When the (10-10) facet of NiCuSb₂ in P-3m1, trigonal (thickness t = 3.5 Å) is calculated with DFT-r2SCAN, the γ_surf is 0.59 J/m2.
When La2CoSi2 in C2/m is calculated with BEEF-vdW, the density of states within about 0.4 eV of the Fermi energy is 0.850 states/eV per atom.
We ran PBEsol+DMFT on Ga substituting for Si (Ga_Si) in Co₃Si in P6₃/mmc, hexagonal (1 in every 6 substituted) and found that its long-time d-shell moment in the paramagnet (maximum over sites) is 0.408 Bohr magnetons and its largest instantaneous d-electron local moment is 1.475 Bohr magnetons.
We ran DFT-PBEsol on InGa₂AlO₆ in R-3, rhombohedral and found that its harmonic mean of the directional hole effective masses is 1.883 m0, its isotropic shear modulus μ (Hill approximation) is 92.21 GPa, its isotropic Young's modulus in the Voigt–Reuss–Hill (VRH) scheme is 235.7 GPa, its elastic stiffness c11 is 376.4 GPa and its elastic stiffness c12 is 149.8 GPa.
When Hf substituting for Ta (Hf_Ta) in TaNi₅ in Cmmm, orthorhombic (1 in every 6 substituted) is calculated with r2SCAN+SOC (remark: doubtful: it includes the strain energy of another functional's geometry), the substitution energy E_sub is -0.32 eV.
When the (0001) facet of Au₂CuZn₄ in R-3m, rhombohedral (thickness t = 13.6 Å) is calculated with DFT-HSE06, the theoretical E_g is 0.00 eV.
When a neutral vacancy on the Sn sublattice (V_Sn) (next to 12 Pd) in Pd₇Au₆Sn₃ in P4/mmm, tetragonal (vs. pure elements, 32 atoms/cell) is calculated with PET-OMat-S (machine-learned potential), the formation enthalpy is 2.83 eV.
We ran rMS-RPBEl on the (101) facet of Hg₂SiS₄ in I-42m, tetragonal (thickness t = 15.1 Å) (remark: doubtful: it includes the strain energy of another functional's geometry) and found that its γ_surf is 0.00 J/m2.
When Sc2HfZr3Zn6 in I4mm is calculated with DFT-r2SCAN, the atomic volume is 18.2 Å³ per atom.
We ran DFT (LDA) on a neutral H interstitial (Hᵢ) in Ti₂InN in R3m, rhombohedral (supercell size: 28 atoms) and found that its density of states within about 0.4 eV of the Fermi energy is 0.512 states/eV per atom.
We ran HSEsol on TiSn₂TaS₈ in P2/m, monoclinic and found that its density of states within about 0.4 eV of the Fermi energy is 0.157 states/eV per atom.
When neutral P on the As site (P_As) in ordered AlP₀.₈As₀.₂ in Cm, monoclinic (supercell size: 50 atoms) is calculated with DD-r2SCANH, the theoretical largest spacing between adjacent energy levels near the Fermi level is 2.534 eV and the theoretical ε(lowest unoccupied) − ε(highest occupied) is 2.534 eV.
When InTe (Fm-3m) is measured, the volume is 29.22 Å³/atom (diffraction). When tetragonal indium monotelluride is calculated with DFT-PBEsol, the atomic volume is 30.5 Å³ per atom.
We ran DFT-PBEsol on Co₅B₂P in Fmmm, orthorhombic (remark: doubtful: it relaxed to a cell whose proportions differ from the given one's by over 8%) and found that its density of states within about 0.4 eV of the Fermi energy is 0.954 states/eV per atom, its spin polarization P close to the Fermi level is -23.14 % and its maximum atom-resolved spin moment is 0.522 Bohr magnetons.
We ran DFT (LDA) on InGa₅AlSb₇ in Cm, monoclinic (near configuration) (remark: doubtful: it includes the strain energy of another functional's geometry) and found that its E_int of the pair (< 0 for attraction) is -0.021 eV.
We ran r2SCAN+SOC on TiPtAu₇ in Imm2, orthorhombic (remark: doubtful: it includes the strain energy of another functional's geometry) and found that its E_f is -0.15 eV/atom.
We ran SevenNet-l3i5 (machine-learned potential) on CaLaS₂ in P4/mmm, tetragonal (remark: without LO-TO splitting) and found that its highest Γ-point phonon frequency is 253 cm^-1.
When Bi substituting for Ca (Bi_Ca) (site 1 of 3) in breyite (calcium metasilicate) in P-1, triclinic (1 in every 6 substituted) is calculated with DFT-PBEsol (remark: doubtful: the cell isn't fully relaxed), the net spin magnetisation per cell is 1 Bohr magnetons and the maximum atom-resolved spin moment is 0.238 Bohr magnetons.
When Fr2NiCl6 in Fm-3m is calculated with DFT-r2SCAN, the E_f is -1.42 eV/atom.
We ran DFT-HSE06 on LaScGa₂ in Fm-3m, cubic and found that its density of states within about 0.2 eV of the Fermi energy is 0.372 states/eV per atom and its average band velocity magnitude at E_F is 6.272 10⁵ m/s.
When neutral interstitial Tl (Tlᵢ) in TlNiGaF₆ in P312, trigonal (supercell size: 27 atoms) is calculated with r2SCAN+rVV10, the theoretical largest spacing between adjacent energy levels near the Fermi level is 2.795 eV and the theoretical ε(lowest unoccupied) − ε(highest occupied) is 0.000 eV.
When Ni substituting for Co (Ni_Co) in Fe₃CoP₄ in Pm, monoclinic (1 in every 4 substituted) is calculated with DFT-PBEsol, the substitution energy E_sub is 0.29 eV.
We ran DFT-r2SCAN on Hf₃ZnO in Cmcm, orthorhombic and found that its bulk elastic modulus is 161 GPa.
When a neutral vacancy on the Al sublattice (V_Al) in Hf₂RuAl₃ in R-3m, rhombohedral (supercell size: 24 atoms) is calculated with DFT-r2SCAN, the density of states within about 0.4 eV of the Fermi energy is 0.767 states/eV per atom.
We ran PET-OMAD-S (machine-learned potential) on Mo substituting for vanadium (Mo_V) in Cd₂InVAs₄ in I-4, tetragonal (1 in every 4 substituted) and found that its substitution energy E_sub is 0.70 eV.
When the (001) facet of Sc₄FeTe in C2/c, monoclinic (thickness t = 5.1 Å) is calculated with DFT-r2SCAN, the nearest-neighbor distance averaged over all atoms is 2.478 Å, the extent of the slab's atomic coordinates along the surface normal is 3.840 Å and the smallest interatomic separation is 2.200 Å.
When the (11-20) facet of MgSn₄Te₅ in R-3m, rhombohedral (thickness t = 8.8 Å) is calculated with DFT-HSE06, the CBM depth below vacuum is 3.71 eV.
When a neutral vacancy on the O sublattice (V_O) in KGeO₆I in P312, trigonal (vs. pure elements, 27 atoms/cell) is calculated with vdW-DF-cx (remark: doubtful: it includes the strain energy of another functional's geometry), the formation enthalpy is 0.91 eV.
We ran r2SCAN+rVV10 on Ti₃CrN₄ in Pmmm, orthorhombic and found that its density of states within about 0.4 eV of the Fermi energy is 0.400 states/eV per atom, its spin polarization P close to the Fermi level is 4.98 % and its maximum atom-resolved spin moment is 2.347 Bohr magnetons.
Experimentally, undoped MgSiAs2 (I-42d) has a band gap of 1.83 eV. When Sb substituting for As (Sb_As) in chalcopyrite magnesium silicon arsenide (1 in every 32 substituted) is calculated with DFT-HSE06, the theoretical largest spacing between adjacent energy levels near the Fermi level is 1.770 eV and the theoretical ε(lowest unoccupied) − ε(highest occupied) is 1.770 eV.
We ran DFT-r2SCAN on Fe₁₀SnPb in C2/m, monoclinic (remark: doubtful: it includes the strain energy of another functional's geometry) and found that its E_f is 0.18 eV/atom.
We ran mBEEF on Pd₂AgGa in P4/mmm, tetragonal and found that its density of states within about 0.2 eV of the Fermi energy is 0.284 states/eV per atom and its average band velocity magnitude at E_F is 8.747 10⁵ m/s.